First-principles data

SbSeI in Pnma, no. 62 by optB88-vdW -> volume 33 Å³ per atom [observed: volume 31.15 Å³/atom (diffraction)]
hexagonal LuMnO3 in P63cm, no. 185 by rVV10 -> volume 12 Å³ per atom [observed: volume 11.96 Å³/atom (293 K, diffraction)]
Tl2Ba2CaCu2O8 in I4/mmm, no. 139 by r²SCAN0 -> volume 15 Å³ per atom [observed: volume 14.52 Å³/atom (diffraction)]
zircon-type LuVO4 in I41/amd by vdW-DF3-opt2 -> volume 13 Å³ per atom [observed: volume 12.80 Å³/atom (298 K, diffraction)]
La3Si2 in P4/mbm, no. 127 by vdW-DF2 -> volume 30 Å³ per atom
chalcopyrite CuInSe2 in I-42d, no. 122 by RPBE -> volume 26 Å³ per atom [observed: volume 24.26 Å³/atom (diffraction)]
alpha-ZrSi in Pnma by PBE+D3 -> volume 17 Å³ per atom [observed: volume 17.41 Å³/atom (diffraction)]
PbVO3Cl in Pnma, no. 62 by PBE+U -> volume 17 Å³ per atom